First-principles data

compound & space group & case & theory & result & experimental value \\
\hline
TeO2 & Ima2 & +1.5% shear strain between [001] and [100] & HSE06 hybrid DFT & theoretical band gap 3.9 eV & unstrained TeO2 (P41212): band gap = 3.58 eV (powder, 295 K, diffuse reflectance) \\
orthorhombic Au1 H3 K4 & Fmmm, No. 69 & - & r2SCAN meta-GGA & theoretical smallest direct gap 2.584 eV & - \\
LuBiC3N6 & R3 & - & optB88-vdW & theoretical band gap 2.8 eV & - \\
FeCSi & C2/m & spins alternating (010) planes & DFT (PBEsol) & volume 9 Å³/atom & - \\